Calculated properties

GePtZr (#216) was studied in MACE-MPA-0 (machine-learned potential), where its volume equals 19.8 Å³ per atom. As measured, GePtZr (Pnma) has a volume of 16.91 Å³/atom (295 K, diffraction).
Within PET-MAD-S 1.6 (machine-learned potential), AsB<sub>2</sub>Sb (#115) is found to have a volume of 15.8 Å³ per atom.
body-centered cubic Ta was studied in PET-OMAD-S (machine-learned potential), where its volume equals 17.7 Å³ per atom. Experimentally, it has a volume of 18.06 Å³/atom (diffraction).
CSi<sub>3</sub> (#115) was studied in PET-OMAD-S (machine-learned potential), where its volume equals 14.6 Å³ per atom.